First-principles data

Ge7C (Amm2) by HSE12 => mean density of states in a window of roughly ±0.2 eV centred on EF 0.038 states/eV per atom
BaFeTeO6 (P312) by r2SCAN => maximum spin magnetic moment on a single atom 3.419 μB
IrB (P6_3/mmc) by HSE06 (remark: without LO-TO splitting) => highest phonon wavenumber at q = 0 (without LO–TO splitting) 656 cm-1
MgY3C (Pm-3m) by r2SCAN => enthalpy of formation -0.3 eV per atom
Mg3Hg2O5 (I4/mmm) by LDA => calculated band gap 0.0 eV
AgCNS (Pnnm), -1.5% biaxial strain in the (001) plane by HSE06 (remark: without LO-TO splitting) => highest phonon wavenumber at q = 0 (without LO–TO splitting) 2252 cm-1 [experiment: unstrained AgCNS (C2/c): highest zone-centre phonon 2150 cm⁻¹ (powder, Raman)]
Ba3SiO (Imma) by r2SCAN => lowest q = 0 optical phonon frequency ν_opt (minus sign if imaginary) 12.52 cm-1
Cs2PdTe2 (Immm) by vdW-DF-C09 => volume per atom 37 Å³ per atom
K2TlCl3 (Immm), (100) biaxial strain, ε∥ = +1.5%, ε⊥ = 0 by DSH => calculated band gap 6.6 eV
W2IrPt (I4/mmm) by PET-OMat-S (machine-learned potential) (remark: without LO-TO splitting) => highest phonon wavenumber at q = 0 (without LO–TO splitting) 187 cm-1
LaAg2SnGe (I4mm) by r2SCAN => calculated band gap 0.0 eV
Co2AgAl (P3m1), -1% uniaxial strain along [1-100] by r2SCAN => lowest q = 0 optical phonon frequency ν_opt (minus sign if imaginary) 67.61 cm-1
Ba2Au3Si (Pmm2) by PET-OMAD-S (machine-learned potential) (remark: without LO-TO splitting) => highest phonon wavenumber at q = 0 (without LO–TO splitting) 319 cm-1
Na4Au2PAs (Amm2) by PBEsol => Debye temperature derived from elastic moduli 205.6 K
Ta2Al (P63/mmc) by HSE06 => volume per atom 17 Å³ per atom
VRuRhZn (F-43m) by PBEsol (remark: without LO-TO splitting) => highest phonon wavenumber at q = 0 (without LO–TO splitting) 238 cm-1
Ga2TaNbO8 (Cm) by r2SCAN => volume per atom 12 Å³ per atom
baddeleyite-type NbNO, (010) biaxial strain, ε∥ = +1.5%, ε⊥ = 0 by r2SCAN+D3(BJ) => lowest q = 0 optical phonon frequency ν_opt (minus sign if imaginary) 153.6 cm-1, one-third of the trace of the high-frequency dielectric tensor 9.336, directionally averaged long-wavelength refractive index 3.055
GaP (P6_3/mmc) by HSE06 => calculated band gap 0.0 eV [experiment: GaP (F-43m): band gap 2.26 eV (300 K)]
TaNiSi (F-43m) by r2SCAN => lowest q = 0 optical phonon frequency ν_opt (minus sign if imaginary) 237.5 cm-1
KNaCd2BiAs (Imm2) by LDA (remark: doubtful: it includes the strain energy of another functional's geometry) => ΔH_mix relative to KNaCd2Bi2 (P4mm) and KNaCd2As2 (P4mm) 15.41 meV/atom
Nb4S3Se5 (P3m1), uniaxial strain ε = +1.2% along [1-100] by r2SCAN+rVV10 => mean density of states in a window of roughly ±0.4 eV centred on EF 0.705 states/eV per atom
RbK2LaBr6 (R3) by MACE-MPA-0 (machine-learned potential) => single-crystal elastic constant C44 4.66 GPa, Hill-averaged Poisson ratio 0.356, polycrystalline longitudinal sound velocity 2.397 km s⁻¹, polycrystalline shear wave velocity 1.134 km s⁻¹, Debye temperature derived from elastic moduli 108.0 K
Ag2Ga2S3Te (C2), biaxially strained by -1.5% in the (001) plane by HSE06 => unit cell dimension a 12.00 Å, cell parameter along the b axis 5.748 Å, lattice parameter c 6.132 Å, crystal density 5.122 g/cm3, average distance from each atom to its closest neighbor 2.395 Å, shortest Te–neighbor distance in the first coordination shell 2.591 Å
MnFe2Pt3 (P2/m) by LDA (remark: not the ground state; doubtful: it includes the strain energy of another functional's geometry) => enthalpy of formation -0.1 eV per atom
ScCdGa (P-6m2), on the lattice of ScAgGa by PBEsol => basal-plane ρλ 13.31 10⁻¹⁶ Ω m², product of resistivity and electron mean free path along the c direction 8.584 10⁻¹⁶ Ω m²
Hf2SSe2Te (P3m1) by RPA@r2SCAN => enthalpy of formation -1.4 eV per atom
Mg2ZrLi (P4/mmm), with the lattice vectors of Mg2ZrCu by LDA => calculated band gap 0.0 eV
Heusler FeCo2Ge (Fm-3m) by PET-OMat-S (machine-learned potential) => volume per atom 12 Å³ per atom
Cu2MnSiSe2Te2 (Fmm2) by revTPSS (remark: doubtful: it includes the strain energy of another functional's geometry) => enthalpy of formation -0.1 eV per atom
AgTaCl6 (R-3), biaxially strained by -0.75% in the (0001) plane by r2SCAN => elastic strain energy 0.290 meV/atom, avg. in-plane stress (+ = tension) -0.254 GPa
Ca2InCuP2 (P-6m2), with the lattice vectors of Ca2AuCuP2 by r2SCAN => mean density of states in a window of roughly ±0.2 eV centred on EF 0.426 states/eV per atom